Calculated properties

With PBE+D3(BJ), we obtain for LuScO2I2 (P4mm) an elastic constant C13 of 11.58 GPa, an elastic constant C33 of 36.91 GPa, an elastic constant C44 of 10.26 GPa and a Poisson's ratio (Hill average) of 0.243.
With r2SCAN+rVV10, we obtain for Al4PAs2Sb (Pmm2) (at the lattice parameters of Ga4PAs2Sb) a calculated smallest direct gap of 1.203 eV.
Calculations on CdPbAs2 (P-4m2) (at 4 GPa) with DFT (PBE) yield a lattice constant a of 4.357 Å, a lattice constant c of 6.069 Å, a density of 6.766 g/cm³, a mean distance to the nearest neighbour of 2.629 Å, a shortest distance from As to its first shell of neighbours of 2.602 Å and a longest distance from As to its first shell of neighbours of 2.710 Å.
Calculations on LaGeAlTiO6 (F-43m) with DFT (PBEsol) (remark: doubtful) yield a hole mass (harmonic mean over directions) of 1.202 m_e.
Calculations on wurtzite indium arsenide ((11-20)-plane biaxial strain: -1.2%) with SevenNet-l3i5 (machine-learned potential) (remark: without LO-TO splitting) yield a highest zone-center phonon frequency of 204 cm⁻¹. In the lab, InAs (P63mc) shows a highest zone-centre phonon of 217.2 cm⁻¹ (nanostructure, 78 K, Raman scattering).
With MACE-MPA-0 (machine-learned potential), we obtain for HfZr2NbO8 (Pmm2) (-1.6% [001] uniaxial strain) a volume of 11.3 Å³ per atom.
With MACE-MPA-0 (machine-learned potential), we obtain for NaBiZr2O6 (R3) a lowest optical phonon at the zone centre (negative if imaginary) of 108.0 cm⁻¹.
With DFT (PBEsol), we obtain for IrAuAg2 (Pmm2) a density of states within about 0.2 eV of the Fermi level of 0.694 states/eV per atom.
With optB86b-vdW, we obtain for PdSe2 (Pa-3) (-1.5% biaxial strain in the (110) plane) a density of states within about 0.4 eV of the Fermi level of 0.573 states/eV per atom.
With PBEsol+D3(BJ), we obtain for In2TlAlSbAs3 (Cm) (remark: doubtful: it includes the strain energy of another functional's geometry) a formation energy of -0.04 eV per atom.
Calculations on Tl2CdSnTe4 (I-42m) (-1.5% [110] uniaxial strain) with DFT-LDA yield a calculated smallest direct gap of 0.475 eV.
Calculations on a nanosheet of boron phosphide with PBEsol+D3(BJ) yield an ionization potential of 5.15 eV.